Computed values

Y3Ta2N5O2 (I4/mmm), at 15 GPa | DFT-r2SCAN | volume 12.5 Å³ per atom
Ti₄CoCu (P4/mmm, tetragonal), ε_biax = +0.5% in the (110) plane | PET-OMat-S (machine-learned potential) | volume 15.0 Å³ per atom
BaBi₂ (Cmcm, orthorhombic) | DFT-HSE06 | volume 37.2 Å³ per atom
SrSn₃Ti₄O₁₂ (Amm2, orthorhombic), at 4 GPa | DFT-r2SCAN | volume 12.3 Å³ per atom
NaPb₄Ta₃O₁₂ (Im3̄m, cubic) | r2SCAN+rVV10 | volume 13.4 Å³ per atom
FePdN₂ (I4̄2d, tetragonal) | PET-OMat-S (machine-learned potential) | volume 11.2 Å³ per atom
Cu3In2Ag (Amm2) | vdW-DF-C09 | volume 15.8 Å³ per atom
C26H10F4S4 (P21/c) | rVV10 | volume 11.2 Å³ per atom; vs experiment: volume = 11.46 Å³/atom (113 K, diffraction)
YZrNO₂ (I2₁2₁2₁, orthorhombic), at 12 GPa | DFT-r2SCAN | volume 12.6 Å³ per atom
Sr3Pd7Cu2 (R-3m), at 2.5 GPa | DFT-PBEsol | volume 17.9 Å³ per atom
Hf2Sn3S2Se8 (P3m1), +4.5% biaxial strain in the (0001) plane | r2SCAN+D3(BJ) | volume 26.6 Å³ per atom
W3Pd2 (I4/mmm) | PET-OMAD-S (machine-learned potential) | volume 15.1 Å³ per atom
TaNb4C5 (R-3m), at 6 GPa | DFT-r2SCAN | volume 11.0 Å³ per atom
Nb5Cr (Cmmm) | TM (remark: doubtful: the cell isn't fully relaxed) | volume 16.8 Å³ per atom
AgTe₂O₅ (C2/c, monoclinic), ε_biax = -1.6% in the (001) plane | r2SCAN+D3(BJ) | volume 14.7 Å³ per atom
SnGeSe₂ (R3̄m, rhombohedral) | PET-OMAD-S (machine-learned potential) | volume 23.8 Å³ per atom
Ta₃GaC₂ (P6₃/mmc, hexagonal) | DFT-r2SCAN | volume 13.2 Å³ per atom
V₃Ru₄Zn (R3̄m, rhombohedral) | DFT-r2SCAN | volume 13.3 Å³ per atom
YBrClI (P1̄, triclinic), uniaxial strain ∥ [010]: -0.5% | rVV10 | volume 30.5 Å³ per atom
Mg₂ZrTiN₄ (P2/m, monoclinic) | SevenNet-0 (machine-learned potential) | volume 11.0 Å³ per atom
Pb₃P₄ (P4̄3m, cubic) | DFT-HSE06 | volume 27.1 Å³ per atom
IrCu15 (P-6m2) | SevenNet-0 (machine-learned potential) | volume 12.0 Å³ per atom
SnSi₄ (I4₁/amd, tetragonal) | DFT-r2SCAN | volume 22.7 Å³ per atom
Mo₃VS₂Se₆ (Pm, monoclinic), ε_biax = +2.4% in the (001) plane | rev-vdW-DF2 | volume 20.3 Å³ per atom
Cu₂CdGeTe₄ (I4̄2m, tetragonal) | DFT-PBEsol | volume 28.1 Å³ per atom
MgAu₂GeSe₄ (I4̄2m, tetragonal) | DFT-PBEsol | volume 25.1 Å³ per atom
In5AlP4Sb2 (Pm) | BEEF-vdW | volume 29.0 Å³ per atom
Ni₄SnSb (P4mm, tetragonal) | r2SCAN+rVV10 | volume 14.0 Å³ per atom
ε-TeI₄ | PET-MAD-S 1.6+D3(BJ) (machine-learned potential) | volume 41.9 Å³ per atom
Sc2RuAu (P4/mmm) | DFT-PBEsol | volume 17.3 Å³ per atom
Zr₂CoNi (Amm2, orthorhombic) | PET-OMat-S (machine-learned potential) | volume 16.5 Å³ per atom
InGa₂BP₄ (P4̄2m, tetragonal) | DFT-PBEsol | volume 18.8 Å³ per atom